Simulation summary

[PBE] orthorhombic AgBiK2 (Cmcm, No. 63): calculated least direct gap = 0.94 eV
[HSE06] cubic As3Li5Mg4Si (P-43m, No. 215): calculated least direct gap = 1.04 eV
[r²SCAN+D3] senarmontite (O3Sb2): calculated least direct gap = 3.74 eV; vs measured: O3Sb2 (orthorhombic, Pccn): optical gap = 3.3 eV
[HSE06] monoclinic CoLa2NiO6 (P21/c, No. 14): calculated least direct gap = 2.37 eV, density = 7.17 g/cm³
[r²SCAN0] GaTaF6 (Fm-3m): calculated least direct gap = 6.61 eV, density = 3.24 g/cm³, energy above competing phases = 48 meV/atom
[HSE06] RbYBeF6 (P21/m): calculated least direct gap = 9.94 eV
[HSE06] tetragonal AgAsLi2Se4 (I-4, No. 82): calculated least direct gap = 1.96 eV
[HSE06] BaSrS4 (P2/c): calculated least direct gap = 2.60 eV
[r²SCAN+rVV10] tetragonal Ba6Hf5S16 (I4/mmm, No. 139): calculated least direct gap = 1.24 eV
[HSE06] cubic Br6Cs2Th (Fm-3m, No. 225): calculated least direct gap = 5.25 eV
[HSE06] BaSi2O2N2 (Cmc21): calculated least direct gap = 4.52 eV
[HSE06] monoclinic Li2O5SiTi (C2/c, No. 15): calculated least direct gap = 4.61 eV
[HSE06] orthorhombic ClH5NP (Pmn21, No. 31): calculated least direct gap = 5.70 eV
[HSE06] monoclinic Cs2HfO3 (C2/m, No. 12): calculated least direct gap = 4.14 eV
[HSE06] cubic CaH6ReY (F-43m, No. 216): calculated least direct gap = 3.06 eV
[HSE06] orthorhombic ClCuTe2 (P21212, No. 18): calculated least direct gap = 1.72 eV
[PBE] AlF3 (Fd-3m): calculated least direct gap = 8.15 eV; vs measured: AlF3 (R-3c): band gap = 11.0 eV (approximate value)
[HSE06] monoclinic Cl2O2Ta (P2/c, No. 13): calculated least direct gap = 2.40 eV
[HSE06] rhombohedral P3RhSi3 (R3m, No. 160): calculated least direct gap = 1.69 eV
[PBE] ZnV2O4 (Fd-3m): calculated least direct gap = 0.17 eV
[HSE06] Cs2Ag2HfTe4 (C222): calculated least direct gap = 2.56 eV
[r²SCAN+rVV10] orthorhombic AlAs2KRb2 (Ibam, No. 72): calculated least direct gap = 0.99 eV
[PBE] orthorhombic BiBrO2Sr (Cmcm, No. 63): calculated least direct gap = 3.37 eV
[r²SCAN+U+rVV10] orthorhombic Cl6CrW (Pmma, No. 51): calculated least direct gap = 1.90 eV
[HSE06] rhombohedral Sb2SnTe4 (R-3m, No. 166): calculated least direct gap = 0.46 eV
[r²SCAN+rVV10] cubic Cs4HfTe4 (P-43m, No. 215): calculated least direct gap = 2.72 eV
[HSE06] orthorhombic CaCdHf2O6 (Pmn21, No. 31): calculated least direct gap = 4.91 eV
[HSE06] monoclinic AgCs2F5 (C2/m, No. 12): calculated least direct gap = 2.78 eV
[HSE06] rhombohedral K2MgS5Sc2 (R3m, No. 160): calculated least direct gap = 2.92 eV
[r²SCAN+U] orthorhombic CsFeO2 (Ima2, No. 46): calculated least direct gap = 3.77 eV
[r²SCANh] Ca2CdTeO6 (P21/c): calculated least direct gap = 3.73 eV, calculated band gap with spin-orbit coupling = 3.73 eV, density = 5.45 g/cm³, energy above competing phases = -1 meV/atom; vs measured: band gap = 3.9 eV (powder, diffuse reflectance)
[HSE06] TlPO2F2 (P21/m): calculated least direct gap = 5.86 eV